* rhombohedral HfMgP2 (R-3m, rhombohedral): PET-OMAD-S (machine-learned potential) elastic constant C44 49.91 GPa, Poisson's ratio (Hill average) 0.275, longitudinal speed of sound in a polycrystal 5.076 km/s, transverse speed of sound in a polycrystal 2.830 km/s, elastic Debye temperature 355.9 K
* monoclinic Pb6S3Se2Te (P2/m, monoclinic), -1% axial strain in the [100] direction: PBEsol lattice constant a 7.352 Å, lattice constant b 4.299 Å, lattice constant c 10.55 Å, density 8.092 g/cm³, mean distance to the nearest neighbour 3.003 Å, shortest distance from S to its first shell of neighbours 3.003 Å
* Li3CuC2O6 (C2/m), at 12 GPa: PET-OMAD-S (machine-learned potential) volume 8.0 Å³/atom
* trigonal CdS8Zn7 (P3m1, trigonal), strained +5.4% in shear between [0001] and [1-100]: PBE lowest optical phonon at the zone centre (negative if imaginary) 28.62 cm⁻¹, mean electronic relative permittivity 6.017, long-wavelength refractive index (mean over directions) 2.453
* orthorhombic Pd3V (Fmmm, orthorhombic): r²SCAN net moment 0.00 μB/atom
* Mn3AlC (Pm-3m), -1.6% uniaxial strain along [110]: PBE net moment 0.78 μB/atom; vs experimental value: unstrained Mn3AlC (Pm-3m): saturation moment per atom 0.726 μB (powder, 77 K, Faraday balance)
* orthorhombic HfO4Ti (Cmmm, orthorhombic): GW (G0W0@PBE) theoretical band gap 3.75 eV; vs experimental value: HfO4Ti (orthorhombic, Pbcn): optical gap 3.42 eV (film, annealed, indirect allowed transition, XPS Hf:Ti 0.38:0.62, optical absorption)
* hexagonal BaMnO3 (P63mc, hexagonal): MACE-MPA-0 (machine-learned potential) volume 14.6 Å³/atom; vs experimental value: BaMnO3 (P63/mmc): volume 13.03 Å³/atom (diffraction)
* monoclinic CHfNTi (Cm, monoclinic), +0.75% axial strain in the [010] direction: r²SCAN density of states within about 0.4 eV of the Fermi level 0.271 states/eV per atom
* monoclinic Cd3Mn3O8 (C2/m, monoclinic): MACE-MPA-0 (machine-learned potential) (remark: without LO-TO splitting) top optical phonon 559 cm-1
* ScInSi2O7 (C2), +3% shear strain between [010] and [001]: PBE mean distance to the nearest neighbour 1.727 Å, shortest distance from Sc to its first shell of neighbours 2.086 Å, longest distance from Sc to its first shell of neighbours 2.201 Å
* rock-salt CTa, -1% isotropic strain within the (001) plane: PBE lowest optical phonon at the zone centre (negative if imaginary) 527.4 cm⁻¹